Computed values

With r2SCAN meta-GGA, we obtain for HoPd₅As (P4/mmm, #123) (remark: 4f moments left out) a magnetic moment of 0.0 μB per atom.
Calculations on Sc₂BC₂ (I4/mmm, #139) with r2SCAN meta-GGA yield a rigidity modulus of 78 GPa and an E of 198 GPa.
Calculations on MgHg₂S₃ (Imm2, #44) (temperature: 600, bands: hse06, carriers: electrons, doping: 19) with AMSET without the carriers' screening of phonons (r²SCAN's bands fitted to HSE06's, with spin-orbit coupling) yield an AMSET-calculated electron mobility μe at 600 K of 61 cm²/Vs, an AMSET-calculated n-type mobility at 600 K along the axis with the second-highest mobility of 58 cm²/Vs, a fraction of electron scattering due to polar phonons in the pure crystal at 600 K of 96 %, a Fröhlich scattering rate for electrons in the pristine material at 600 K of 154.4 per ps, an electron mobility at n = 10¹⁹ cm⁻³ and 600 K (AMSET) of 54 cm²/Vs and an electrical conductivity at an electron concentration of 10¹⁹ cm⁻³ and 600 K (AMSET) of 86 S/cm.
With r2SCAN meta-GGA, we obtain for CaIrIn₄ (Pmma, #51) a magnetic moment of 0.0 μB per atom.
Calculations on Bi₁₀Te₃ (R3̄m, #166) with Boltzmann equation in r²SCAN+rVV10 yield an average phonon broadening relative to mode frequency at room temperature from the BTE with the r2SCAN functional of 1.38 %.
With r2SCAN meta-GGA, we obtain for Sc₃Fe₇B₂ (P6₃/mmc, #194) a density of 5.96 g cm⁻³, an energy above the lowest-energy combination of other phases of 49 meV atom⁻¹, an E_coh of 5.02 eV atom⁻¹ and a density of states at the Fermi energy of 0.37 per eV per atom.
With r2SCAN meta-GGA, we obtain for Mg₃Zn₂Ga₃ (Cmcm, #63) a K0 of 62 GPa.
Calculations on Ge₂SiAs₃(201̄) (C2/m, #12) with r²SCAN+rVV10 yield an ionization energy of 5.3 eV.
Calculations on Sc₂PdGe (P2₁/m, #11) with r2SCAN meta-GGA yield an rms Fermi velocity of 3.79 10⁵ m/s, an intraband plasma frequency for a-axis polarisation of 1.22 eV, a plasma frequency along the b axis of 1.13 eV and a plasma frequency ωp along c of 2.71 eV.
Calculations on La₆BO₆N₃ (Cmcm, #63) with r2SCAN meta-GGA yield a mean atomic volume of 16 Å^3/atom. Measurements on it find a volume of 15.84 Å³/atom (diffraction).
Calculations on Ba₂LaNbO₆ (C2/m, #12) with DD-RSH-CAM with spin-orbit coupling yield a calculated VBM–CBM gap of 5.7 eV.
With r²SCAN, for the best-conducting or the mean polarisation, we obtain for Ca₃IrSi₃ (Cmcm, #63) (remark: above a zero of ε1 at 1.10 eV that is too damped to count) an Epl of the lowest plasmon mode (best-conducting or average polarization) of 15.03 eV.